Simulation summary

1. VSnSe4 (space group No. 10), 2D sheet, 2 ML: r²SCAN+rVV10 electronic density of states near the Fermi level (within about 0.2 eV) 0.402 states/eV per atom, near-E_F spin polarization 58.50 %, largest single-site spin moment (m_max) 1.399 Bohr magnetons
2. bcc Nb: DFT (PBE) electronic density of states near the Fermi level (within about 0.2 eV) 1.452 states/eV per atom, ⟨v_F⟩ 5.826 10⁵ m/s
3. Al, thin (111)-oriented layer, ~12 Å thick, outermost Al replaced by Sb: r2SCAN meta-GGA (remark: doubtful) electronic density of states near the Fermi level (within about 0.2 eV) 0.380 states/eV per atom
4. HfTa4C5 (space group No. 12), (100)-oriented surface, 4.6 Å thick film: r2SCAN meta-GGA electronic density of states near the Fermi level (within about 0.2 eV) 0.489 states/eV per atom
5. PtZnGa8, thin (010)-oriented layer, thickness: approx. 12 Å, indexing: ordered cell: DFT (PBE) electronic density of states near the Fermi level (within about 0.2 eV) 0.389 states/eV per atom
6. FeB-type TiSi (space group No. 62): DFT (PBEsol) electronic density of states near the Fermi level (within about 0.2 eV) 0.298 states/eV per atom
7. MgAl2, thin (11-20)-oriented layer, ≈7-Å-thick layer, film plane {110} in the underlying cubic frame, outermost Al exchanged for Cd: PW91 (remark: doubtful) electronic density of states near the Fermi level (within about 0.2 eV) 0.284 states/eV per atom
8. 3R-NbS2, 2D sheet, 1 layer thick: RPBE electronic density of states near the Fermi level (within about 0.2 eV) 0.870 states/eV per atom
9. L12 Fe3Ge, (111)-oriented surface, 8.4 Å thick film: r2SCAN meta-GGA electronic density of states near the Fermi level (within about 0.2 eV) 0.716 states/eV per atom, near-E_F spin polarization -34.33 %, largest single-site spin moment (m_max) 2.792 Bohr magnetons
10. SnCu, thin (10-10)-oriented layer, ~7 Å thick, outermost Sn replaced by Bi: PW91 (remark: doubtful) electronic density of states near the Fermi level (within about 0.2 eV) 0.279 states/eV per atom
11. 1T-Nb2CS2 (space group P-3m1): DFT (PBE) electronic density of states near the Fermi level (within about 0.2 eV) 0.265 states/eV per atom
12. GaSb (space group No. 123), (110)-oriented surface, 11.6 Å thick film: WC electronic density of states near the Fermi level (within about 0.2 eV) 0.457 states/eV per atom
13. Mn3Sn (space group P63/mmc): DFT (PBE) (remark: doubtful) electronic density of states near the Fermi level (within about 0.2 eV) 0.838 states/eV per atom, near-E_F spin polarization 4.69 %
14. Y2ClF (space group No. 160): DFT (PBE) electronic density of states near the Fermi level (within about 0.2 eV) 1.689 states/eV per atom, ⟨v_F⟩ 1.259 10⁵ m/s
15. EuTe (space group Fm-3m): revPBE (remark: doubtful) electronic density of states near the Fermi level (within about 0.2 eV) 0.035 states/eV per atom, near-E_F spin polarization 98.50 %
16. Pt2Ni3, (100) film, about 8 Å thick ({211} on the underlying cubic axes), with Au for the outermost Pt: DFT (PBE) electronic density of states near the Fermi level (within about 0.2 eV) 1.584 states/eV per atom, near-E_F spin polarization -76.65 %, largest single-site spin moment (m_max) 0.832 Bohr magnetons
17. HfZrC2 (space group No. 129), (100)-oriented surface, 6.6 Å thick film: DFT (PBE) electronic density of states near the Fermi level (within about 0.2 eV) 0.294 states/eV per atom
18. PtPdGeSi (space group No. 26): DFT (PBE) electronic density of states near the Fermi level (within about 0.2 eV) 0.282 states/eV per atom, Hill shear modulus 56.78 GPa, E_VRH 150.4 GPa
19. CaSi, thin (100)-oriented layer, ~11 Å thick, outermost Ca replaced by Y: DFT-LDA electronic density of states near the Fermi level (within about 0.2 eV) 0.737 states/eV per atom
20. ZrTiGeSi3 (space group No. 5), (100)-oriented surface, 4.4 Å thick film: r2SCAN meta-GGA electronic density of states near the Fermi level (within about 0.2 eV) 0.424 states/eV per atom
21. LaPd2Ge2 (space group No. 139): WC electronic density of states near the Fermi level (within about 0.2 eV) 0.576 states/eV per atom
22. CdSnTe3 (space group R3m): DFT-LDA electronic density of states near the Fermi level (within about 0.2 eV) 0.558 states/eV per atom
23. WMoGe2Si2 (space group No. 8): r2SCAN meta-GGA electronic density of states near the Fermi level (within about 0.2 eV) 0.107 states/eV per atom
24. L10 NiFe: r2SCAN meta-GGA electronic density of states near the Fermi level (within about 0.2 eV) 0.549 states/eV per atom, ⟨v_F⟩ 5.647 10⁵ m/s, near-E_F spin polarization -52.81 %, largest single-site spin moment (m_max) 2.897 Bohr magnetons [expt.: NiFe (alloy, Fm-3m): ordered moment = 2.6 μB (for Fe, neutron diffuse scattering)]
25. HfMoP2 (space group Imm2), (010) surface, 8.6 Å film: DFT-LDA electronic density of states near the Fermi level (within about 0.2 eV) 0.566 states/eV per atom
26. InAl2BSb4 (space group R3m): DFT (PBE) electronic density of states near the Fermi level (within about 0.2 eV) 0.060 states/eV per atom
27. orthorhombic NiGe (space group No. 62), (001)-oriented surface, 11.5 Å thick film: r2SCAN meta-GGA electronic density of states near the Fermi level (within about 0.2 eV) 0.425 states/eV per atom
28. Cu2Sb, thin (100)-oriented layer, ~8 Å thick, outermost Cu replaced by Au: DFT (PBE) electronic density of states near the Fermi level (within about 0.2 eV) 0.323 states/eV per atom
29. rock-salt TiN (space group No. 225), (001)-oriented surface, 10.4 Å thick film: r2SCAN meta-GGA electronic density of states near the Fermi level (within about 0.2 eV) 0.393 states/eV per atom
30. NbSe2 (space group R-3m), sheet, 4 layers: optB88-vdW electronic density of states near the Fermi level (within about 0.2 eV) 0.678 states/eV per atom
31. Nb4TiN5 (space group No. 139), (110)-oriented surface, 8.8 Å thick film: r2SCAN meta-GGA electronic density of states near the Fermi level (within about 0.2 eV) 0.439 states/eV per atom
32. YMnAl (space group No. 129), (100)-oriented surface, 8.4 Å thick film: DFT (PBEsol) electronic density of states near the Fermi level (within about 0.2 eV) 0.886 states/eV per atom, near-E_F spin polarization -18.70 %, largest single-site spin moment (m_max) 2.493 Bohr magnetons